Crystal; Method; Volume [Å³ per atom]; measured
litharge (plumbous oxide); optB86b-vdW; 20.2; volume 19.83 Å³/atom (295 K, diffraction)